First-principles data

Calculations on a two-dimensional structure of orthorhombic antimony(III) selenide (Pnma) (1-layer slab) with vdW-DF-cx (remark: doubtful: it includes the strain energy of another functional's geometry) yield a ΔH_f of -0.1 eV/atom.
With PET-OMat-S (machine-learned potential), we obtain for monoclinic CsK3Ag2Bi2 (Pm) a ΔH_f of -0.3 eV/atom.
With SevenNet-0 (machine-learned potential), we obtain for rhombohedral TiAlO3 (R3c) a ΔH_f of -2.9 eV/atom.
With PET-OMat-S (machine-learned potential), we obtain for B31 nickel monosilicide a ΔH_f of -0.5 eV/atom. Experimentally, it has a formation enthalpy of -86.3 kJ/mol.